r²SCAN run on cubic NiP2 finished: calculated band-gap energy = 0.0 eV; vs experimental value: NiP2 (C2/c): band gap 0.73 eV (optical absorption edge at room temperature)
GGA-PBE run on monoclinic PdAs2 (C2/c), (001)-oriented surface, 8.0 Å film (remark: doubtful: it includes the strain energy of another functional's geometry) finished: surface formation energy = 1.1 J m⁻²
r²SCAN run on epsilon-SnCu3 (Pmmn), (100)-oriented surface, 4.3 Å film finished: density of states N(E) averaged over approximately E_F ± 0.2 eV = 0.497 states/eV per atom
GGA-PBEsol run on NiTh, (100)-cut slab, about 14 Å thick, with Hf for the outermost Th finished: E_vac − E_F = 3.3 eV
GGA-PBEsol run on GaIn2Se4, neutral In-site vacancy (V(In)) (4-fold site) in a sheet, 28-atom cell (remark: doubtful) finished: E_vac − E_F = 5.1 eV
vdW-DF-cx run on Ti3Co2NiSi2Ge (Pm) finished: calculated band-gap energy = 0.0 eV
GGA-PBEsol run on rhombohedral Ni4MgS8 (R-3m) (remark: doubtful) finished: density of states N(E) averaged over approximately E_F ± 0.4 eV = 0.504 states/eV per atom
GGA-PBEsol run on rhombohedral ZnCdO2 (R3m), (11-20)-oriented surface, 6.9 Å film finished: calculated band-gap energy = 0.9 eV